Calculated properties

ordered MgS0.5Se0.5 [P-4m2], (001) in-plane biaxial strain of +1%
functional: HSE06 hybrid DFT
calculated band gap: 3.84 eV

kesterite-type copper zinc tin sulfide, (001) in-plane biaxial strain of -1.6%
functional: GGA-PBEsol
elastic strain energy: 2.893 meV per atom
mean in-plane stress σ_∥ (positive = tensile): -1.418 GPa

ordered Ga0.75Al0.25Sb0.25P0.25As0.5 [Pm], (001) in-plane biaxial strain of +0.75%
functional: PBE0@PBE
calculated smallest direct gap: 1.867 eV

ordered Ga0.5Al0.5As0.5Sb0.5 [P3m1]
functional: PBE0
remark: doubtful: the run may have ended in a false, metastable or unconverged electronic or spin state
calculated smallest direct gap: 0.591 eV

WSeTe [P-6m2], (0001) in-plane biaxial strain of -1.5%
functional: PBE+D3(BJ)
lowest optical-branch frequency at the BZ center (negative for an imaginary mode): 28.09 cm^-1

Cr3SrO7 [Pmmn]
functional: PBE+U
largest local magnetic moment (spin contribution): 2.380 μ_B

PrFe2GaBi [I4mm]
functional: SCAN
remark: 4f moments left out
magnetic moment per atom: 0.99 Bohr magnetons per atom

Pb2O3 (lead sesquioxide) [Cmcm]
functional: PET-MAD-S 1.6 (machine-learned potential)
atomic volume: 15.4 Å^3/atom
expt.: Pb2O3 (P21/c): volume 15.28 Å³/atom (diffraction)

Ir3RuO8 [R-3], (0001) biaxial strain, ε_∥ = -2.4%, ε_⊥ = 0
functional: AM05
remark: doubtful
N(E) within ~0.4 eV of E_F: 0.551 states/eV per atom

In6PAs2Sb3 [Cm]
functional: MACE-MPA-0 (machine-learned potential)
remark: without LO-TO splitting
highest Γ-point phonon frequency: 249 cm^-1

Sn2Co3Mn3 [Amm2], (001) biaxial strain, ε_∥ = -3%, ε_⊥ = 0
functional: GGA-PBEsol
calculated band gap: 0.00 eV

KLaHf2O6 [Amm2]
functional: r2SCAN meta-GGA
harmonic mean of the directional hole effective masses: 1.407 m0